{"formula": "CaIn2P2", "sg": "P63/mmc, #194", "xc": "r2SCAN", "remark": "without LO-TO splitting", "highest optical phonon frequency at Γ [cm^-1]": 303}
{"formula": "Ca3Fe2(SeO3)6", "sg": "R-3c, #167", "xc": "r2SCAN+U", "remark": "without LO-TO splitting", "highest optical phonon frequency at Γ [cm^-1]": 867}
{"formula": "MgCoCr4O8", "sg": "I-4m2", "xc": "r2SCAN+U", "remark": "without LO-TO splitting", "highest optical phonon frequency at Γ [cm^-1]": 684}
{"formula": "Li2Si3O7", "sg": "Pbcm, #57", "xc": "r2SCAN", "remark": "without LO-TO splitting", "highest optical phonon frequency at Γ [cm^-1]": 1264}
{"formula": "Ag6CrSiO8", "sg": "I41/amd, #141", "xc": "r2SCAN", "remark": "without LO-TO splitting", "highest optical phonon frequency at Γ [cm^-1]": 926}
{"formula": "YbMgNiH4", "sg": "P213, #198", "xc": "r2SCAN", "remark": "without LO-TO splitting", "highest optical phonon frequency at Γ [cm^-1]": 1611}
{"formula": "K2TlBr3", "sg": "Immm, #71", "xc": "r2SCAN+rVV10", "remark": "without LO-TO splitting", "highest optical phonon frequency at Γ [cm^-1]": 131}
{"formula": "Rh2MnAl", "sg": "Fm-3m, #225", "xc": "r2SCAN", "remark": "without LO-TO splitting", "highest optical phonon frequency at Γ [cm^-1]": 303}
{"formula": "KAg2IrCl6", "sg": "R-3", "xc": "r2SCAN+rVV10", "remark": "without LO-TO splitting", "highest optical phonon frequency at Γ [cm^-1]": 324}
{"formula": "FeTaO4", "sg": "C2/m", "xc": "r2SCAN+U", "remark": "without LO-TO splitting", "highest optical phonon frequency at Γ [cm^-1]": 889}
{"formula": "RbGd2CuSe4", "sg": "Cmcm, #63", "xc": "r2SCAN+rVV10", "remark": "without LO-TO splitting", "highest optical phonon frequency at Γ [cm^-1]": 209}
{"formula": "Ca6CoN5", "sg": "P63/mcm", "xc": "r2SCAN", "remark": "without LO-TO splitting", "highest optical phonon frequency at Γ [cm^-1]": 701}
{"formula": "AlCrF5", "sg": "Immm, #71", "xc": "r2SCAN+U", "remark": "has imaginary modes; without LO-TO splitting", "highest optical phonon frequency at Γ [cm^-1]": 651}
{"formula": "LiLa(CN2)2", "sg": "P21/m", "xc": "r2SCAN", "remark": "without LO-TO splitting", "highest optical phonon frequency at Γ [cm^-1]": 2153}
{"formula": "La5InS8", "sg": "I-4, #82", "xc": "r2SCAN", "remark": "without LO-TO splitting", "highest optical phonon frequency at Γ [cm^-1]": 278}
{"formula": "CaAgSb", "sg": "P63mc", "xc": "r2SCAN+rVV10", "remark": "without LO-TO splitting", "highest optical phonon frequency at Γ [cm^-1]": 223}
{"formula": "Mg2InTaN4", "sg": "I-42m, #121", "xc": "r2SCAN", "remark": "without LO-TO splitting", "highest optical phonon frequency at Γ [cm^-1]": 817}
{"formula": "La2SiO4Te", "sg": "Pbcm, #57", "xc": "r2SCAN", "remark": "without LO-TO splitting", "highest optical phonon frequency at Γ [cm^-1]": 931}
{"formula": "BeSb2", "sg": "C2/c", "xc": "r2SCAN+rVV10", "remark": "without LO-TO splitting", "highest optical phonon frequency at Γ [cm^-1]": 533}
{"formula": "K2NaMnF6", "sg": "I4/mmm, #139", "xc": "r2SCAN+U", "remark": "has imaginary modes; without LO-TO splitting", "highest optical phonon frequency at Γ [cm^-1]": 579}
{"formula": "Ir2Se3", "sg": "R-3c, #167", "xc": "r2SCAN", "remark": "without LO-TO splitting", "highest optical phonon frequency at Γ [cm^-1]": 277}
{"formula": "Zn3BeO4", "sg": "I-42m, #121", "xc": "r2SCAN", "remark": "without LO-TO splitting", "highest optical phonon frequency at Γ [cm^-1]": 673}
{"formula": "LiPdAl2", "sg": "Fm-3m, #225", "xc": "r2SCAN", "remark": "without LO-TO splitting", "highest optical phonon frequency at Γ [cm^-1]": 440}
{"formula": "Dy2O2S", "sg": "P-3m1, #164", "xc": "r2SCAN", "remark": "without LO-TO splitting", "highest optical phonon frequency at Γ [cm^-1]": 475}
{"formula": "Ca2MgBiN", "sg": "P4/mmm, #123", "xc": "r2SCAN", "remark": "without LO-TO splitting", "highest optical phonon frequency at Γ [cm^-1]": 409}
{"formula": "CuNb2O6", "sg": "P-1, #2", "xc": "r2SCAN", "remark": "without LO-TO splitting", "highest optical phonon frequency at Γ [cm^-1]": 865}
{"formula": "Hg3AsS4Br", "sg": "P63mc, #186", "xc": "r2SCAN", "remark": "without LO-TO splitting", "highest optical phonon frequency at Γ [cm^-1]": 383}
{"formula": "AgGaO2", "sg": "I-42d, #122", "xc": "r2SCAN", "remark": "without LO-TO splitting", "highest optical phonon frequency at Γ [cm^-1]": 751, "experiment": "AgGaO2 (3-layer polytype, R-3m): highest zone-centre phonon = 674 cm⁻¹ (powder, Raman)"}
{"formula": "TaS2", "sg": "R-3m", "xc": "r2SCAN+rVV10", "remark": "has imaginary modes; without LO-TO splitting", "highest optical phonon frequency at Γ [cm^-1]": 380, "experiment": "TaS2 (2H, P63/mmc): highest zone-centre phonon = 404 cm⁻¹ (single crystal, 300 K, Raman spectroscopy)"}
{"formula": "Sr6TeSe5", "sg": "C2/m, #12", "xc": "r2SCAN+rVV10", "remark": "without LO-TO splitting", "highest optical phonon frequency at Γ [cm^-1]": 168}
{"formula": "CdMn3Br8", "sg": "R-3m, #166", "xc": "r2SCAN+U+rVV10", "remark": "without LO-TO splitting", "highest optical phonon frequency at Γ [cm^-1]": 214}
{"formula": "CrNb2O6", "sg": "C2/c, #15", "xc": "r2SCAN+U", "remark": "without LO-TO splitting", "highest optical phonon frequency at Γ [cm^-1]": 902}